Calculated properties

MnInAlTe4 (I-4)
functional: DFT-HSE06
computed smallest direct gap: 2.04 eV

triclinic CrLi2O3 (P-1, no. 2)
functional: r2SCAN+U
computed smallest direct gap: 1.76 eV

orthorhombic ZnBa2P2 (Ibam, no. 72)
functional: DFT-HSE06
computed smallest direct gap: 1.42 eV

rhombohedral CsSiI3 (R3m, no. 160)
functional: DFT-HSE06
computed smallest direct gap: 1.02 eV
computed band gap including spin-orbit coupling: 0.98 eV

orthorhombic CeK2S3 (Cmmm, no. 65)
functional: DFT-HSE06
computed smallest direct gap: 1.97 eV

orthorhombic Sb2O3 (Cmc21, no. 36)
functional: DFT-HSE06
computed smallest direct gap: 3.93 eV
observed: Sb2O3 (orthorhombic, Pccn): optical gap 3.3 eV

Ca4FeO5 (R-3m)
functional: DFT-r2SCAN
computed smallest direct gap: 1.01 eV

orthorhombic MnLiO2 (Pmmn, no. 59)
functional: r2SCAN+rVV10
computed smallest direct gap: 1.64 eV

orthorhombic In2Te3 (Imm2, no. 44)
functional: DFT-HSE06
computed smallest direct gap: 0.97 eV
observed: In2Te3 (F-43m): smallest direct gap 1.14 eV (298 K)

KInTe2 (I-4m2)
functional: HSEsol
computed smallest direct gap: 1.63 eV
density ρ: 4.80 g/cm³

LuHf2TaO8 (P1)
functional: DFT-r2SCAN
computed smallest direct gap: 4.19 eV

claudetite II (As2O3) (P21/c)
functional: HSE06+D3
computed smallest direct gap: 4.74 eV
density ρ: 4.13 g/cm³
energy above the lowest-energy combination of other phases: -108 meV atom⁻¹
observed: band gap 4.0 eV (monoclinic), density 4020 kg/m³ (monoclinic (claudetite II))

Li4MnO4F (I-4)
functional: DFT-HSE06
computed smallest direct gap: 3.68 eV

orthorhombic BeP2O6 (Fdd2, no. 43)
functional: DFT-HSE06
computed smallest direct gap: 7.92 eV

chalcopyrite BeSiN2
functional: DFT-PBE
computed smallest direct gap: 3.57 eV

tetragonal FeTlF4 (P4/mbm, no. 127)
functional: r2SCAN+U+rVV10
computed smallest direct gap: 3.30 eV

trigonal Ag3I2Br (P-3m1, no. 164)
functional: DFT-HSE06
computed smallest direct gap: 2.14 eV

cubic Os3Si4As3 (Im-3m, no. 229)
functional: DFT-HSE06
computed smallest direct gap: 1.45 eV

trigonal Ba2K2Te2O9 (P-3m1, no. 164)
functional: DFT-HSE06
computed smallest direct gap: 1.25 eV
density ρ: 5.52 g/cm³
energy above the lowest-energy combination of other phases: 153 meV atom⁻¹

Hf5Sn2Te3Se9 (Pm)
functional: DFT-HSE06
computed smallest direct gap: 0.98 eV

monoclinic TlS (C2, no. 5)
functional: DFT-HSE06
computed smallest direct gap: 1.74 eV
observed: band gap 0.9 eV (thermal gap from electrical transport)

monoclinic NO3Cl (P21, no. 4)
functional: r2SCAN+D4
computed smallest direct gap: 3.54 eV

monoclinic Zn3Cs2TeS3 (C2, no. 5)
functional: DFT-HSE06
computed smallest direct gap: 3.47 eV

trigonal AlMgLiF6 (P312, no. 149)
functional: DFT-HSE06
computed smallest direct gap: 10.20 eV
density ρ: 3.28 g/cm³
energy above the lowest-energy combination of other phases: 40 meV atom⁻¹